Calculated properties

Q: What does r²SCAN give for PbSe2 (Pbcn)?
A: The cell volume per atom is 31.4 A^3/atom.

Measurements on C20H14N2O8 (P-1) at ambient pressure find a volume of 9.84 Å³/atom (296 K, diffraction).
Task: estimate the r²SCAN+D3(BJ) result for C20H14N2O8 (No. 2) (8 GPa).
Answer: cell volume per atom 7.5 A^3/atom

Task: estimate the r²SCAN result for InCuTiCl6 (P312) (-1.5% biaxial strain in the (0001) plane).
Answer: cell volume per atom 26.2 A^3/atom

As measured, unstrained AuIn2 (Fm-3m) has a volume of 22.91 Å³/atom (diffraction).
Task: estimate the TM result for fluorite-type AuIn2 (+3% equibiaxial strain in (110)).
Answer: cell volume per atom 23.7 A^3/atom